First-principles data

MS-B86bl gives CaBa3 [Fm-3m] a V/N of 61.0 Å³/atom.
DFT-HSE06 predicts that VHf₂S₃Se₃ [P3m1] (lattice fixed to that of Hf₂SnS₃Se₃) has a largest local spin magnetic moment μ_spin of 1.289 μB.
DFT-HSE06 gives NiRhTa [P6₃/mmc] a ΔHf of -0.51 eV/atom.
DFT-r2SCAN gives B₇NSb₆ [R3] a harmonic average of the effective mass of holes over crystal directions of 0.850 m0.
PET-OMat-S (machine-learned potential) gives ZnCd₂Mg₂Te₅ [R3m] an elastic stiffness c44 of 11.14 GPa, a VRH Poisson's ratio of 0.336, a longitudinal wave velocity of the polycrystalline aggregate of 3.335 km/s, a polycrystalline transverse sound velocity of 1.658 km/s and a Debye temperature ΘD from the average sound velocity of 170.6 K.
N12 predicts that rock salt AlN (under biaxial strain of -0.5% in the (111) plane) has a V/N of 7.9 Å³/atom. In experiments on unstrained AlN (P63mc), the volume is 10.43 Å³/atom (diffraction).
DFT-r2SCAN predicts that AlInSc₂N₄ [R3m] (under biaxial strain of +0.75% in the (0001) plane) has a strain component in the direction normal to (0001) of -0.314 %.
PET-OMat-S (machine-learned potential) predicts that AlGa₂AgY [I-4m2] has a modulus of rigidity (Hill average) of 42.77 GPa, an E_Hill of 108.8 GPa, an elastic stiffness c11 of 124.9 GPa, an elastic stiffness c12 of 48.24 GPa, an elastic stiffness c13 of 55.73 GPa and an elastic stiffness c33 of 153.8 GPa.
DFT-PBEsol gives InCuGeS₄ [I-4] (remark: doubtful) a static dielectric constant κ of 10.7.
DFT-PBEsol predicts that GaAlCaSr [F-43m] has a bulk elastic modulus of 36 GPa.
DFT-PBEsol predicts that BSiAsN₄ [R3] has a ΔHf of -0.48 eV/atom.
optB88-vdW predicts that wurtzite-derived beta-GaCuO₂ (remark: doubtful: it includes the strain energy of another functional's geometry) has a ΔHf of -1.38 eV/atom.
DFT-r2SCAN predicts that ZnMgHg₄SeTe₅ [Cm] (remark: doubtful: the gap is so narrow that the bands may be inverted) has an electron band mass of 0.03 m0.
DFT-r2SCAN gives In3SbS3 [Cm] (remark: without LO-TO splitting) an ω_max(Γ) of 341 cm⁻¹.
SevenNet-0 (machine-learned potential) gives Lu4N3 [I4/mmm] a bulk elastic modulus of 148 GPa.
DFT-r2SCAN gives Cd2HgS2Te [Imm2] (+3% biaxial strain in the (010) plane, other dimensions held) a lowest ω_opt(Γ) (< 0 if imaginary) of 30.55 cm⁻¹.
DFT (LDA) predicts that Co2NbSi2 [I4/mmm] (+2.4% biaxial strain in the (100) plane) has a lowest ω_opt(Γ) (< 0 if imaginary) of 146.0 cm⁻¹.
DFT-PBEsol predicts that AlGa₄In₂AsSb₆ [Cm] has a V/N of 29.3 Å³/atom.
DFT (LDA) predicts that tetradymite-type Hf2PTe2 [R-3m] has a V/N of 23.0 Å³/atom.
WC predicts that PdMgSrGe₂ [I-4m2] has a D(E) averaged from about 0.2 eV below to about 0.2 eV above EF of 0.343 states/eV per atom.
DFT-PBEsol gives AlBAs₂ [R3m] (under uniaxial strain of -1% in the [1-100] direction) a V/N of 18.0 Å³/atom.
r²SCAN+D4 predicts that InAl3N3As [P3m1] (remark: doubtful: it includes the strain energy of another functional's geometry) has a ΔHf of -0.75 eV/atom.
DFT-PBEsol gives ZnLiPO₄ [I-4] a static dielectric constant κ of 5.9.
DFT-r2SCAN gives wolframite-type MoNiO₄ [P2/c] (under biaxial strain of -2% in the (010) plane) (remark: not the ground state) a net magnetization of 0.33 μ_B/atom.